Q: What does HSEsol give for an ultrathin sheet of Sb2OTe2 (space group C2/m) (2 layers)?
A: The valence band maximum below the vacuum level is 4.93 eV.

Task: estimate the DFT (LDA) result for a (100)-oriented yttrium oxytelluride surface (space group I4/mmm) (3.9 Å film).
Answer: conduction band minimum below the vacuum level 3.52 eV

Q: What does DFT-r2SCAN give for an ultrathin sheet of MoSTe (space group R3m) (1 layer) (remark: doubtful)?
A: The conduction band minimum below the vacuum level is 3.42 eV.

Task: estimate the HSE06@PBE result for a (100)-oriented zirconium oxide surface (space group P4_2/nmc) (14.3 Å film) (remark: doubtful: the cells may differ in a second way, such as a distortion that only some of them made, so their differences needn't come from the stated change).
Answer: conduction band minimum below the vacuum level 1.53 eV
Measurements on ZrO2 (phase not stated) find an electron affinity of 2.5 eV.

Q: What does DFT-PBEsol give for the (111) surface of In (space group Im-3m) (18.7 Å film) (remark: doubtful)?
A: The DOS within ~0.2 eV of EF is 0.373 states/eV per atom.

Task: estimate the LAK result for a slab cut parallel to the (110) plane of indium(III) nitride (about 11 Å thick, with Al for the outermost In).
Answer: valence band maximum below the vacuum level 5.49 eV

Task: estimate the DFT-PBE result for a (110)-oriented gallium(III) antimonide surface (10.8 Å film).
Answer: valence band maximum below the vacuum level 4.35 eV
In the lab, it shows an ionisation energy of 4.91 eV ((110) face).

Task: estimate the DFT-PBEsol result for the (001) surface of NiAu (space group C2/m) (17.1 Å film).
Answer: ⟨dNN⟩ 2.526 Å, extent of the slab's atomic coordinates along the surface normal 15.63 Å and minimum nearest-neighbour distance 2.425 Å

Task: estimate the DFT-PBE result for the (110) surface of L10 AuAg (space group P4/mmm) (10.3 Å film).
Answer: work function φ 4.65 eV

Q: What does DFT-HSE06 give for a slab cut parallel to the (110) plane of iron(III) antimonate (about 7 Å thick (on the ordered crystal's own axes))?
A: The highest spin magnetic moment among all atomic sites is 2.811 μB.

Task: estimate the PBE+D3(BJ) result for a sheet of Hf2ZrS5Te (space group Cm) (1 layer) (remark: doubtful: the gap is so narrow that the bands may be crossed or inverted).
Answer: calculated lowest direct band-gap energy E_dir 0.144 eV

Task: estimate the DFT-PBE result for a (10-10)-oriented R8 elemental silicon surface (space group R-3) (3.4 Å film, hydrogen-capped).
Answer: valence band maximum below the vacuum level 5.44 eV

Q: What does DFT-PBEsol give for boron incorporated on the carbon sublattice (B(C)) in TiNbC2 (space group R-3m) (1 in 14)?
A: The substitution energy E_sub is 0.47 eV.

Task: estimate the DFT-PBEsol result for Sr3Fe2O5 (space group Immm).
Answer: DOS within ~0.2 eV of EF 0.493 states/eV per atom, spin polarization near the Fermi level -69.66 %, Hill shear modulus 66.39 GPa, VRH-averaged elastic modulus E 163.9 GPa and highest spin magnetic moment among all atomic sites 2.124 μB
In the lab, Sr3Fe2O5 (Immm) shows an ordered moment of 2.76 μB (for Fe, at 1.4 K, by neutron diffraction, on a powder).

Q: What does SevenNet-l3i5 (machine-learned potential) give for aluminum incorporated on the silicon sublattice (Al(Si)) (next to 4 Si and 4 Ti) in Ti3WSi8 (space group Pm) (1 in 32)?
A: The substitution energy E_sub is 0.07 eV.

Q: What does DFT-PBE give for ZrTa5C6 (space group C2/m)?
A: The minimum nearest-neighbour distance is 2.225 Å.

Task: estimate the DFT-PBEsol result for ordered Ta0.5Nb0.5P (space group Pc).
Answer: average volume per atom 15.5 Å^3/atom

Q: What does DFT-PBE give for Cs2SnBr2I4 (space group I4/mmm)?
A: The conduction-band effective mass is 0.33 m_e.

Q: What does RPBE give for a (10-10)-oriented CsNiCl3-type caesium cadmium bromide surface (19.8 Å film) (remark: doubtful: it includes the strain energy of another functional's geometry)?
A: The γ_surf is 0.07 J m-2.

Task: estimate the PBE+D3(BJ) result for a (110)-oriented zinc-blende carborundum surface (4.6 Å film, hydrogen-capped).
Answer: conduction band minimum below the vacuum level 2.52 eV

Task: estimate the DFT-HSE06 result for the (100) surface of LiGaO2 (space group Pna21) (5.4 Å film).
Answer: valence band maximum below the vacuum level 7.13 eV

Task: estimate the WC result for a neutral zinc self-interstitial (Zn(i)) in Ni3Zn2O8 (space group P6_3mc) (26-atom cell, from the pure elements) (remark: doubtful: it includes the strain energy of another functional's geometry).
Answer: defect formation energy -1.84 eV

Q: What does DFT-PBE give for a slab cut parallel to the (100) plane of Ag2NiSn (about 9 Å thick (on the ordered crystal's own axes), with Co for the outermost Ni)?
A: The work function φ is 4.49 eV.

Q: What does LAK give for Mg5ZnS2Se3Te (space group Pm) (remark: doubtful: it includes the strain energy of another functional's geometry)?
A: The ΔEf is -1.31 eV per atom.